Computed values

PET-OMAD-S (machine-learned potential) run on Al2Hf3B4 [R32], -1.6% uniaxial strain along [1-100] finished: atomic volume = 12.2 Å³/atom
HSEsol run on W2NbZrGe2 [P4mm] finished: near-Fermi-level density of states (DOS, window half-width ≈ 0.2 eV) = 0.435 states/eV per atom
HSE12s run on SnRuCa [P4/nmm] (remark: without LO-TO splitting) finished: highest optical phonon frequency at Γ = 236 cm^-1
evGW0@r2SCAN run on B3As2Sb [I-4m2] finished: calculated band-gap energy = 1.52 eV
r2SCAN meta-GGA run on Zr4C5 [I4/m], on the lattice of Ti4C5 finished: wavenumber of the lowest-lying optical phonon at the Brillouin zone centre (negative if imaginary) = -110.0 cm^-1
r2SCAN+D3(BJ)-ATM run on SiS2 [P3221], at 3 GPa finished: atomic volume = 19.9 Å³/atom [measured: SiS2 (I-42d) at ambient pressure: volume 21.34 Å³/atom (diffraction)]
AM05 run on Sr4As2BrI [R-3m] (remark: doubtful: it includes the strain energy of another functional's geometry) finished: E_f = -1.51 eV/atom
HSE12 run on In2AuPd [P-3m1] finished: compression modulus = 90 GPa